First-principles data

* Ca2MgP2O8 (space group R-3m): DFT-PBEsol (remark: doubtful: the cell and its end members may not have kept one structure) energy of mixing from Ca3P2O8 and Mg3P2O8 in the R-3m structure 28.53 meV/atom
* clausthalite (PbSe), (110)-oriented surface, film thickness 8.7 Å: DFT-PBE electron affinity 3.57 eV [experimental value: PbSe (Fm-3m): electron affinity 4.2 eV]
* L12 Fe3Ge, (111)-oriented surface, film thickness 6.3 Å: DFT-PBE net moment 1.69 μB per atom
* Rh2O3(II)-type In2O3, (010)-oriented surface, film thickness 11.0 Å: BLYP electron affinity 5.73 eV [experimental value: In2O3 (Ia-3): electron affinity 4.5 eV]
* In2Bi (space group P-6m2), (11-20)-oriented surface, film thickness 5.4 Å: DFT (LDA) work function 4.21 eV
* CsCl, (110)-oriented slab, t ≈ 8 Å, outermost Cs atoms replaced with Ag: DFT-r2SCAN ionization potential 7.20 eV
* Ga3PO7 (space group R3m): SevenNet-0 (machine-learned potential) energy of formation -2.02 eV per atom
* RuCoSi2 (space group P4/mmm), (110) surface, 8.2 Å film: WC density of states within about 0.2 eV of the Fermi level 0.423 states/eV per atom
* Mn2SnMoO7 (space group Cm), neutral O vacancy (site 1 of 5), 33-atom cell, μ_i = μ_i(pure element): rSCAN (remark: doubtful: it includes the strain energy of another functional's geometry) defect formation energy 4.08 eV
* FeNiB2 (space group Pmn2_1), (100)-oriented surface, film thickness 7.7 Å: DFT-PBE (remark: doubtful) surface energy 2.97 J/m²
* delta-WN (space group P-6m2), Nb substituting for W, substitution level 1/18: DFT-PBEsol density of states within about 0.4 eV of the Fermi level 0.493 states/eV per atom
* ordered Ge0.25Si0.75O2 (space group Immm), Ga substituting for Si (site 1 of 2), substitution level 1/9: DFT-PBEsol substitution energy 4.38 eV
* MoSTe (space group R3m): DFT (LDA) calculated band gap 0.45 eV
* wurtzite InN (space group P6_3mc): PBE+D3(BJ) (remark: doubtful: it includes the strain energy of another functional's geometry) energy of formation 0.01 eV per atom [experimental value: formation enthalpy -4.2 kcal/mol (298 K)]
* InGa2P3 (space group Imm2), Si substituting for P (next to 2 Ga and 2 In), ε_biaxial = -1%, strain plane (001) in the ordered-cell basis, Si doping level 16.7%: DFT-PBEsol lattice constant a 3.897 Å, lattice constant b 11.71 Å, lattice constant c 5.746 Å, mean distance from the doped site to its 4 nearest neighbours 2.466 Å, change in volume per atom 1.726 %
* InGaSeTe (space group P3m1), I substituting for Te (next to 3 Ga), substitution level 1/8: DFT (LDA) (remark: doubtful: it includes the strain energy of another functional's geometry) substitution energy -0.09 eV
* W2S2SeTe (space group P3m1), neutral W vacancy (next to 3 S and 3 Se), 24-atom supercell: rev-vdW-DF2 (remark: doubtful) net spin moment of the cell 0.421 μB, largest spin moment on one atom 0.056 μB
* MoSiC2 (space group P63mc), neutral Mo vacancy, 32-atom cell: DFT-PBEsol mean outward shift of the defect site's first shell of neighbours 0.135 Å, largest shift of a host atom 0.165 Å
* SnPt2S3Se3 (space group Cm), nanosheet, layer number N = 1: PBE+D3(BJ) (remark: doubtful) electron affinity 4.47 eV
* ordered InP0.125As0.875 (space group I-42m), neutral P antisite on the As site (site 2 of 3), 32-atom cell, μ_i = μ_i(pure element): DFT-PBEsol defect formation energy 0.02 eV
* InAl2P3 (space group P3m1), nanosheet, layer number N = 1: DFT-r2SCAN calculated band gap 0.00 eV
* romarchite (SnO), nanosheet, 5L: DFT (LDA) ionization potential 4.48 eV [experimental value: SnO (P4/nmm): ionisation energy 4.65 eV (film, p-type, measured in air, photoelectron spectroscopy in air)]
* Ge2Si3C3Sn2 (space group R3m), (11-20)-oriented surface, film thickness 5.4 Å: PET-OMAD-S (machine-learned potential) surface energy 1.02 J/m²
* InGaAl2O6 (space group R3), Pb substituting for Al (site 2 of 2), 1 in 8: DFT-PBE substitution energy 6.79 eV
* α-ScHO2, neutral Sc vacancy, 32-atom cell, μ_i = μ_i(pure element): DFT (LDA) (remark: doubtful: it includes the strain energy of another functional's geometry) defect formation energy 14.50 eV
* Ta2O5 (space group Cmmm), (110)-oriented surface, film thickness 11.0 Å: DFT-PBEsol calculated smallest direct gap 2.777 eV [experimental value: bulk Ta2O5 (Amm2): band gap 4.0 eV (powder, diffuse reflectance)]
* Al2Ga2AsPSb2 (space group Pm): DFT-PBE shear modulus (Hill average) 32.93 GPa, Young's modulus (Hill average) 82.53 GPa, highest zone-centre vibration of the computed cell 358.6 cm⁻¹, energy of mixing from AlGaPSb and AlGaAsSb in the Pm structure 2.454 meV/atom, Poisson's ratio (Hill average) 0.253, Vickers hardness (empirical estimate) 4.972 GPa
* WMnCo2P2 (space group Pmn2_1), (100)-oriented surface, film thickness 3.5 Å: DFT-PBEsol net moment 0.58 μB per atom
* Bi2InSbTe3Se3, neutral Sb antisite on the Bi site (next to 4 Se and 2 Te) in a sheet, 20-atom supercell: PBE+D3(BJ) electron affinity 4.77 eV
* Sn3SiS4Se4, nanosheet: DFT-PBE mean distance to the nearest neighbour 2.515 Å, height between the outermost atoms 3.097 Å, lattice constant a 7.393 Å, mean distance from Si to its 6 nearest neighbours 2.456 Å, mean distance from Sn to its 6 nearest neighbours 2.660 Å
* ScBN2 (space group C2/m), (001)-oriented surface, film thickness 4.9 Å: DFT-PBE mean distance to the nearest neighbour 1.663 Å, distance between the film's outermost nuclei 2.875 Å, shortest distance between two atoms 1.435 Å
* HfCoB (space group P-62m): DFT-PBEsol (remark: doubtful: the average over energy may be far from the value at the Fermi level itself, and can even change the other way) density of states within about 0.4 eV of the Fermi level 0.443 states/eV per atom